Computed values

## Ti4Mn3Cu (space group Im-3m)
r²SCAN results
atomic volume: 13.8 Å3/atom

## NaMgMn2O4 (space group P-1)
r2SCAN+U results
atomic volume: 10.4 Å3/atom

## Ag3CuF6 (space group Fm-3m)
r²SCAN results
atomic volume: 13.9 Å3/atom

## Ti4RuSi3 (space group I4/mcm)
r²SCAN results
atomic volume: 14.7 Å3/atom

## MgCl2·2H2O (space group C2/m)
r2SCAN+D3 results
atomic volume: 12.2 Å3/atom
experiment: volume 12.65 Å³/atom (298 K, diffraction)

## CsSiBO4 (space group P63mc)
GGA-PBE results
atomic volume: 13.4 Å3/atom

## MgTiPt2As2 (space group R3m)
r²SCAN results
atomic volume: 18.1 Å3/atom

## K2AuP (space group Cmcm)
GGA-PBE results
atomic volume: 29.1 Å3/atom
experiment: volume 27.90 Å³/atom (diffraction)

## Na4Ni3Ir5B8 (space group P2)
r²SCAN results
atomic volume: 13.4 Å3/atom

## B1 CdSe
GGA-PBEsol results
atomic volume: 22.3 Å3/atom
experiment: CdSe (P63mc): volume 28.05 Å³/atom (diffraction)

## Ca2Bi (space group I4/mmm)
r²SCAN results
atomic volume: 33.1 Å3/atom
experiment: volume 30.71 Å³/atom (diffraction)

## Cd(OH)F·H2O (space group Cm)
r2SCAN+D4 results
atomic volume: 10.0 Å3/atom

## CsNa5Te3 (space group P-3m1)
r2SCAN+rVV10 results
atomic volume: 35.4 Å3/atom

## NaHCl2 (space group R-3m)
GGA-PBE results
atomic volume: 24.1 Å3/atom

## CsInF4 (space group P4/mmm)
GGA-PBE results
atomic volume: 20.9 Å3/atom

## Ca2H(BH4)3 (space group P1)
r²SCAN results
atomic volume: 10.6 Å3/atom